Formula; Symmetry; Case; Functional; Remark; Calculated minimum direct band gap [eV]; observed
In2GaAlAs3P; Cm; -; PBE0@PBE; -; 1.873; -
lithium metaniobate; C2/m; -; WC; -; 3.721; LiNbO3 (R3c): smallest direct gap = 4.12 eV (optical absorption)
antifluorite dilithium telluride; Fm-3m; [001] axis strained by +2.25%, remaining dimensions unchanged; WC+SOC; -; 2.585; -
InAl2NP2; P3m1; with the lattice vectors of GaAl2NP2; PBE0; doubtful: the run may have ended in a false, metastable or unconverged electronic or spin state; 0.364; -